DFT results

compound & symmetry & case & method & remark & result & expt. \\
\hline
M-type TaLuO$_{4}$ & C2/c, #15 & -0.5% axial strain in the [001] direction & PET-MAD-S 1.6 (machine-learned potential) & - & energy difference ΔE with respect to the unstrained lattice 0.280 meV/atom; uniaxial stress (tension positive) -1.466 GPa & - \\
ordered Cd$_{0.4}$Hg$_{0.2}$Zn$_{0.4}$S & R3m, #160 & - & HSE06 & - & E$_{f}$ -0.7 eV atom⁻¹ & - \\
In3GaAl3P7 & R3m & - & r²SCAN & without LO-TO splitting & maximum zone-center phonon frequency (no LO-TO splitting) 469 cm-1 & - \\
SrO$_{3}$ (strontium oxide) & Aea2, #41 & at 15 GPa & HSE06 & - & calculated band gap 4.8 eV & - \\
TiSe & Pnma & - & PBEsol & doubtful & electrical resistivity at 300 K 62 micro-ohm cm & - \\
Zr$_{2}$CuPdAl$_{2}$ intermetallic & C2/m, #12 & - & PBEsol & - & Debye temperature from elastic wave velocities 419.2 K & - \\
Fe$_{3}$Ru$_{3}$Ti$_{2}$HfGe$_{3}$ & Imm2, #44 & - & SevenNet-0 (machine-learned potential) & - & transverse elastic wave velocity in the polycrystal 1.534 km/s; Debye temperature from elastic wave velocities 217.4 K & - \\
AlKF$_{2}$Cl$_{2}$ & P4/mmm, #123 & - & r²SCAN & - & CBM effective mass 0.43 m_e & - \\
ordered Mg$_{0.2}$Zn$_{0.8}$Se$_{0.2}$Te$_{0.8}$ & Imm2, #44 & -1.2% axial strain in the [001] direction & PBEsol & without LO-TO splitting & maximum zone-center phonon frequency (no LO-TO splitting) 301 cm-1 & - \\
ordered AlP$_{0.5}$As$_{0.25}$Sb$_{0.25}$ & R3m, #160 & - & r²SCAN & - & V/N 23 A^3/atom & - \\
NaLi$_{2}$LaP$_{2}$ (sodium lithium lanthanum phosphide) & P$\bar{3}$m1, #164 & - & HSE06 & - & E$_{f}$ -1.1 eV atom⁻¹ & - \\
RbClF & I4/mmm, #139 & - & BLYP & - & E$_{f}$ -1.9 eV atom⁻¹ & - \\
CsIrTe$_{2}$ (cesium iridium telluride) & R$\bar{3}$m, #166 & +2.25% axial strain in the [0001] direction & r2SCAN+D3(BJ)-ATM & - & V/N 31 A^3/atom & - \\
CsCa4As3 & P4/mmm & - & PBE0 & - & calculated band gap 1.8 eV & - \\
LaPd2Ag3 & P6/mmm & - & SevenNet-l3i5 (machine-learned potential) & - & isotropic shear modulus μ (Hill approximation) 33.85 GPa; aggregate Young's modulus Y (VRH) 90.78 GPa; C11 135.7 GPa; C12 75.98 GPa; C13 66.47 GPa; C33 168.8 GPa & - \\
Zr$_{3}$Pd$_{4}$Bi$_{2}$As$_{2}$ (zirconium palladium bismuth arsenide) & I$\bar{4}$2m, #121 & - & HSE06 & - & E$_{f}$ -0.8 eV atom⁻¹ & - \\
3R-AlAgO$_{2}$ & - & (0001) biaxial strain, ε = +1% & r²SCAN & - & calculated direct band gap 3.370 eV & - \\
Al$_{2}$PdIr$_{2}$FeTi$_{2}$ & P$\bar{4}$m2, #115 & (001) biaxial strain, ε = -1% & PBEsol & - & lowest optical phonon frequency at Γ (imaginary shown as negative) 103.2 cm-1 & - \\
ordered PbZnS$_{1.5}$Te$_{0.5}$ & Pm, #6 & - & r2SCAN+rVV10 & - & V/N 26 A^3/atom & - \\
Na2Pd3Se4 & Fmmm & - & HSE06 & - & calculated direct band gap 1.282 eV & - \\
Ga$_{4}$GeSb$_{2}$Se & I$\bar{4}$2m, #121 & - & HSE06 & - & V/N 27 A^3/atom & - \\
BaSrBi$_{2}$S$_{5}$ (barium strontium bismuth sulfide) & Cm, #8 & - & SevenNet-l3i5 (machine-learned potential) & - & V/N 30 A^3/atom & - \\
ordered Mg$_{0.5}$Hg$_{0.5}$O & R$\bar{3}$m, #166 & - & PBEsol & - & C13 57.45 GPa; C33 412.2 GPa; C44 5.20 GPa; ν$_{H}$ 0.370 & - \\
C5H3ClN2O2 & P1 & at 2 GPa & optB88-vdW & - & V/N 10 A^3/atom & C5H3ClN2O2 (P1) at ambient pressure: volume = 11.50 Å³/atom (100 K, diffraction) \\
ordered Mg$_{2}$Sn$_{0.5}$Ge$_{0.5}$O$_{4}$ & P3m1, #156 & - & LDA & doubtful: it includes the strain energy of another functional's geometry & E$_{f}$ -2.5 eV atom⁻¹ & - \\
Ca$_{2}$AlF$_{8}$ (calcium aluminum fluoride) & C2/m, #12 & - & HSE06 & - & bulk modulus K 56 GPa & - \\
Zr$_{8}$Co$_{2}$CuNi intermetallic & P422, #89 & - & EAM (force field) & without LO-TO splitting & maximum zone-center phonon frequency (no LO-TO splitting) 265 cm-1 & - \\
Zr$_{4}$CoPd intermetallic & P4/mmm, #123 & - & PBEsol & - & V/N 19 A^3/atom & - \\
LuHfZr$_{2}$ intermetallic & Cmmm, #65 & cell parameters taken from ScHfZr$_{2}$ & PBEsol & - & electrical resistivity at 300 K 39 micro-ohm cm & - \\
Ag$_{5}$Al intermetallic & P4/mmm, #123 & at 3 GPa & EAM (force field) & - & lowest optical phonon frequency at Γ (imaginary shown as negative) 57.87 cm-1 & - \\
BaPb3Ga4O10 & P1 & - & evGW@r2SCAN & - & calculated direct band gap 4.076 eV & - \\
WAl intermetallic & Fd$\bar{3}$m, #227 & - & MS2 & - & density of states within about 0.2 eV of the Fermi energy 0.254 states/eV per atom; average v$_{F}$ 4.771 10⁵ m/s & - \\